Compound, Space group, System, Method, Remark, Result, measured
BiUSe, P4/nmm, -, r2SCAN, the magnetic order is undecided, maximum local moment m_max 2.69 μB; spontaneous magnetization 0.41 T; magnitude of the spin polarisation P at the Fermi energy 78 %; energetic preference for ferromagnetism over the lowest-lying alternative ordering 1 meV per magnetic atom, -
CsTcO4, Pnma, -, "an optimally tuned hybrid (PBE-based, with a spin-orbit correction)", -, calculated E_g^dir − E_g (optimally tuned hybrid) 0.04 eV, -
NaVO2F2, I4_1md, -, r2SCAN+rVV10, -, volume per atom 11.2 Å^3/atom, NaVO2F2 (P21): volume = 12.96 Å³/atom (diffraction)
K3Bi3O8, Pm, -, r2SCAN+D3, -, crystallographic density D_x 6.30 g/cc; E_hull (compound itself excluded from the hull) 23 meV/atom, -
LuRhSe3, Pnma, -, r2SCAN, -, modulus of rigidity 46 GPa; Young's modulus E 117 GPa, -
Ca2H(BH4)3, I-4m2, -, r2SCAN, -, formation energy per atom -0.38 eV/atom, -
Pb3Mo2F12, P-6, -, r2SCAN, -, total magnetic moment per atom 0.00 μ_B/atom, -
Pr2Fe2O3Se2, I4/mmm, -, r2SCAN, 4f levels left out, calculated band gap 0.66 eV, -
Pb(OH)2, Pmn2_1, -, r2SCAN+rVV10, -, total magnetic moment per atom 0.00 μ_B/atom, -
CaPt3B, P4mm, -, PBE, -, modulus of rigidity 34 GPa; Young's modulus E 94 GPa, -
Ni2InOF5, I41md, -, a study of an altermagnet's splitting in HSE06 (with r2SCAN+U's k-mesh correction), from a coarse k-mesh, mean AM spin splitting at the HSE06 level 0.133 eV, -
YAu2Be2, I4/mmm, no spin, PBE, -, crystallographic density D_x 9.88 g/cc; cohesion energy 4.00 eV/atom; Fermi-level density of states 0.59 per eV per atom, -
TlCaCl3, Pnma, -, r2SCAN+rVV10, -, crystallographic density D_x 4.10 g/cc; E_hull (compound itself excluded from the hull) 8 meV/atom; cohesion energy 3.88 eV/atom, TlCaCl3 (phase not stated): density = 3.77 g/cm³
InBr, Pm-3m, -, r2SCAN+rVV10, -, calculated E_g^dir 1.15 eV, "InBr (Cmcm): smallest direct gap = 2.33 eV (2 K, polarised reflection)"
NaLaHg2F8, I422, -, HSE06, -, calculated band gap 4.46 eV, -
Ag12Te5S2, P-3m1, -, PBE, -, crystallographic density D_x 7.47 g/cc; cohesion energy 2.50 eV/atom; Fermi-level density of states 0.38 per eV per atom, -
Cu3CrF12, R-3, -, r2SCAN+U, -, volume per atom 11.7 Å^3/atom, -
CsYMgTe2S, Cmcm, -, HSE06, -, calculated E_g^dir 2.59 eV, -
Zr2I3Br, Cm, -, r2SCANh, -, total magnetic moment per atom 0.00 μ_B/atom, -
HoMn3N3, Cm, -, r2SCAN, -, volume per atom 12.4 Å^3/atom, -
Tl3GeTe3, R-3, -, r2SCAN+rVV10, -, modulus of rigidity 8 GPa; Young's modulus E 22 GPa, -
quartz-type BPO4, P3_121, -, DD-RSH-CAM, -, calculated band gap 12.01 eV, -
NaLaBe4N4, I4/mcm, -, r2SCAN+rVV10, -, formation energy per atom -1.19 eV/atom, -
Gd4N2Se3, C2/m, -, r2SCAN, -, crystallographic density D_x 6.98 g/cc; E_hull (compound itself excluded from the hull) -30 meV/atom; cohesion energy 5.74 eV/atom, -